Simulation summary

TiO2-II (space group Pbcn) by DFT (r2SCAN) => bulk modulus 229 GPa [experiment: bulk modulus 258 GPa (powder)]
TaNF2 (space group Pnma, No. 62) by r2SCAN+rVV10 => energy of formation -2.53 eV per atom
Ba2PdGe (space group P21/m, No. 11) by DFT (r2SCAN) => energy of formation -0.68 eV per atom
beta-lithium orthovanadate by DFT-PBEsol => shear modulus 33 GPa, Young's modulus 85 GPa
Sr3NTe (210) surface (space group Pm-3m, No. 221) by DFT (r2SCAN) => work function 2.76 eV
ordered Sc0.8In0.2N (space group I4/m, No. 87) by DD-RSH-CAM with spin-orbit coupling => calculated excess of the least direct gap over the band gap by DD-RSH-CAM 0.53 eV
LiCa5V3O9 (space group Cm, No. 8) by hybrid DFT (HSE06) => volume 11.8 Å³ per atom
NaCuAl2Si (space group I4/mmm, No. 139) by DFT (r2SCAN) => volume 17.4 Å³ per atom
Zr2S (space group Pnma, No. 62) by r2SCAN+rVV10 => calculated band gap 0.00 eV
LiAlSi2As4 (space group I-4) by evGW0 => calculated band gap 2.10 eV
Zr2CI2 (0001) surface (space group P-3m1, No. 164) by r2SCAN+rVV10 => work function 3.80 eV
Ti5Ta2Re3Ni2Cu6 (space group P4/mmm) by DFT (r2SCAN) (remark: the magnetic order is undecided) => largest atomic moment 0.36 μB, magnetisation 0.03 T, size of the spin polarisation at Fermi level 1 %, lead of parallel spins over the best other order -1 meV per magnetic atom